Calculations on CrAgTe4 (P2/m) with PBEsol (remark: not the ground state; without LO-TO splitting) yield a maximum zone-center phonon frequency (no LO-TO splitting) of 246 cm-1.
With OFR2, we obtain for Al4N3P (P3m1) (at 9 GPa) a volume per atom of 11.9 A^3/atom.
Calculations on ScRhNi2 (P4/mmm) with PBEsol+SOC yield a magnetization M of 0.19 μB per atom.
With PBEsol, we obtain for Sc2InGaN4 (P2/m) a formation energy of -0.99 eV/atom.
With PBEsol, we obtain for Cs2CdTe2 (Ibam) a volume per atom of 44.1 A^3/atom.
When YPd3 (Pm-3m) is measured, the volume is 16.89 Å³/atom (diffraction). Calculations on L12 YPd3 (Pm-3m) with HSE06 yield a volume per atom of 17.2 A^3/atom.
With PET-OMat-S (machine-learned potential), we obtain for PtCuZn4 (C2/m) a lowest zone-center optical phonon frequency (negative if imaginary) of 72.42 cm-1.
Calculations on Mg3HgRhNi (C2) with PBEsol yield a bulk modulus of 67 GPa.
In the lab, SrSiO3 (C2/c) shows a static permittivity of 7 (approximate value). Calculations on cubic perovskite SrSiO3 with r2SCAN+D4 yield an εs of 19.6.
Calculations on HgI2Cl (P1) with HSE06+D3 yield a volume per atom of 40.4 A^3/atom.
With DD-r2SCANH, we obtain for Tl2SCl6 (Fm-3m) (on the lattice of Cs2SCl6) a calculated Eg^dir of 4.021 eV.
With HSE06+D3(BJ), we obtain for uzonite (As4S5) (at 1 GPa) a lowest zone-center optical phonon frequency (negative if imaginary) of 35.59 cm-1.